Computed values

Calculations on BaVSbO$_6$ (space group P312, #149) (in the unit cell of BaTaSbO$_6$) with r²SCAN yield a mean NN distance of 2.022 angstrom and an average V-site bond length (6 nearest neighbors) of 1.914 angstrom.
With GGA-PBEsol, we obtain for Co$_3$Ti$_2$S$_2$ (space group R$\bar{3}$m, #166) (in the unit cell of Co$_3$Sn$_2$S$_2$) a magnetization M of 0.13 μB per atom.
Calculations on Cu5S4Te (space group I-4) with HSE yield a density of states N(E) averaged over approximately E$_F$ ± 0.2 eV of 0.548 states/eV per atom.
With GGA-PBEsol, we obtain for Al5PSb4 (space group I-4) (at 4.5 GPa) a V/N of 25.5 Å³ per atom.
As measured, CdSiO3 (P21/c) has a band gap of 5.1 eV (powder, 10 K, synchrotron UV-VUV luminescence excitation edge). With GGA-PBEsol, we obtain for CdSiO$_3$ (cadmium metasilicate) (space group R$\bar{3}$, #148) a calculated E$_{gap}$ of 2.40 eV.
As measured, Sb2Se2Te (R3m) has a volume of 28.79 Å³/atom (diffraction). Calculations on Sb2Se2Te (space group R3m) with r²SCAN+rVV10 yield a V/N of 28.9 Å³ per atom.
With HSE, we obtain for RbScSSe (space group R3m, #160) (in the unit cell of KScSSe) a calculated direct band gap of 3.380 eV, a Hill-averaged shear modulus G$_H$ of 33.99 GPa, a Hill Young's modulus E$_H$ of 85.80 GPa, a single-crystal elastic constant C11 of 103.1 GPa, a single-crystal elastic constant C12 of 32.51 GPa and a single-crystal elastic constant C13 of 40.40 GPa.
Calculations on Sr$_2$PdH$_4$ (space group I4/mmm, #139) with GGA-PBEsol yield a Debye temperature from elastic constants of 301.4 K.
With OFR2, we obtain for Mn$_2$Cu$_9$Sb (space group P4/mmm, #123) (under an applied pressure of 4.5 GPa) a density of states N(E) averaged over approximately E$_F$ ± 0.4 eV of 0.455 states/eV per atom, a spin polarisation in the vicinity of the Fermi level of -39.33 % and a largest local spin magnetic moment μ$_{spin}$ of 3.778 μ_B.
With GGA-PBEsol, we obtain for Sn$_3$Pb$_3$C$_4$Ge$_2$ (space group Pmm2, #25) a V/N of 21.0 Å³ per atom.
With rVV10, we obtain for TaNiTe$_5$ (space group Cmcm, #63) a calculated E$_{gap}$ of 0.00 eV.
Calculations on NiPtBi$_3$ (space group P2$_1$/m, #11) (under uniaxial strain of +1.5% in the [001] direction, other dimensions fixed) with r²SCAN yield a density of states N(E) averaged over approximately E$_F$ ± 0.2 eV of 0.472 states/eV per atom.
Calculations on Ba1 O3 Pt1 (space group P6322) with r²SCAN+D3(BJ) yield a calculated E$_{gap}$ of 2.38 eV.
Calculations on W$_5$MoN$_6$ (space group P3m1, #156) with PBEsol+DMFT yield a calculated E$_{gap}$ of 0.00 eV.
Calculations on PuB$_6$ (plutonium hexaboride) (space group P4/mmm, #123) with r²SCAN yield a density of states N(E) averaged over approximately E$_F$ ± 0.4 eV of 0.283 states/eV per atom and a largest local spin magnetic moment μ$_{spin}$ of 5.097 μ_B.
Calculations on Fe$_3$CoSi$_4$ (space group R3, #146) (under biaxial strain of +2.4% in the (0001) plane) with GGA-PBEsol yield a density of states N(E) averaged over approximately E$_F$ ± 0.2 eV of 0.758 states/eV per atom, a spin polarisation in the vicinity of the Fermi level of -17.74 %, a largest local spin magnetic moment μ$_{spin}$ of 0.843 μ_B, an energy relative to the unstrained structure of 15.98 meV/atom and a direction-averaged in-plane stress σ$_{ip}$ (positive for tension) of 9.574 GPa.
As measured, Gd2CoAl4Si2 (I4/mmm) has a = 4.11, c = 19.415 Å (295 K, powder X-ray diffraction). Calculations on Gd$_2$CoAl$_4$Si$_2$ (space group I4/mmm, #139) with GGA-PBEsol yield a theoretical density of 5.582 g/cc, a mean NN distance of 2.592 angstrom, an a of 4.069 angstrom, a lattice parameter c of 19.32 angstrom and an average Co-site bond length (8 nearest neighbors) of 2.408 angstrom.
With LDA, we obtain for Fe$_4$Co$_2$PdNi (space group P4mm, #99) (under an applied pressure of 6 GPa) a magnetization M of 1.88 μB per atom.
Calculations on Zr2Si2CGe3 (space group Cmm2) with r²SCAN yield a V/N of 18.7 Å³ per atom.
With MACE-MPA-0 (machine-learned potential), we obtain for WSi (space group P4/nmm, #129) a V/N of 14.2 Å³ per atom.
With GGA-PBEsol, we obtain for Ca$_2$CdPSb (space group Cmc2$_1$, #36) (-1% strain applied along the [100] axis) a calculated E$_{gap}$ of 0.71 eV.
With PBEsol+DMFT, we obtain for rhombohedral vanadium(III) oxide a largest lasting magnetic moment of any d shell in the paramagnetic regime of 1.637 μ_B, a highest instantaneous on-site magnetic moment of the d electrons of 2.063 μ_B and a m*/m$_{band}$ of 4.954.
Calculations on Ba$_2$ZnWO$_6$ (barium zinc tungstate) (space group Fm$\bar{3}$m, #225) with GGA-PBEsol yield a Poisson's ratio (Hill) of 0.309, a speed of sound (longitudinal, polycrystalline) of 5.393 km s⁻¹, a polycrystalline transverse sound velocity of 2.833 km s⁻¹ and a Debye temperature from elastic constants of 398.8 K.
Calculations on Ti$_2$MnFe (space group Pm$\bar{3}$m, #221) with r²SCAN (remark: doubtful) yield a bulk modulus B$_0$ of 79 GPa.
Calculations on Co$_3$Cu (space group Pmmn, #59) with EAM (force field) yield a Hill-averaged shear modulus G$_H$ of 65.19 GPa, a Hill Young's modulus E$_H$ of 173.6 GPa, a highest Γ-point phonon frequency of the simulation cell of 310.2 cm-1, a Poisson's ratio (Hill) of 0.332, a speed of sound (longitudinal, polycrystalline) of 5.411 km s⁻¹ and a polycrystalline transverse sound velocity of 2.715 km s⁻¹.
With GGA-PBEsol, we obtain for FeCoIn (space group I4mm, #107) a single-crystal elastic constant C12 of 116.9 GPa, a single-crystal elastic constant C13 of 126.4 GPa, a single-crystal elastic constant C33 of 177.8 GPa, a single-crystal elastic constant C44 of 87.86 GPa, a largest local spin magnetic moment μ$_{spin}$ of 2.492 μ_B and a magnetocrystalline anisotropy K per atom (K > 0 for an easy axis) of -0.032 meV/atom.
With r²SCAN, we obtain for VPt$_3$Zn$_2$ (space group P4/mmm, #123) a density of states N(E) averaged over approximately E$_F$ ± 0.2 eV of 0.506 states/eV per atom.
Calculations on Pb$_4$CdSe$_5$ (space group I4/mmm, #139) with revTPSS yield a formation enthalpy of -0.55 eV per atom.
With r²SCAN-L, we obtain for Ti$_4$Mo (space group I4/m, #87) (+1.5% strain applied along the [100] axis) a density of states N(E) averaged over approximately E$_F$ ± 0.2 eV of 1.533 states/eV per atom.
Calculations on CrCo$_2$ (space group Cmcm, #63) with r²SCAN yield a V/N of 10.3 Å³ per atom.
Calculations on RuCo$_3$Ni$_3$ (space group R3m, #160) with r²SCAN yield a spin polarisation in the vicinity of the Fermi level of -54.83 % and a largest local spin magnetic moment μ$_{spin}$ of 1.999 μ_B.
Calculations on Cu2CdGeSe2Te2 (space group P1) with HSE yield a calculated E$_{gap}$ of 0.76 eV.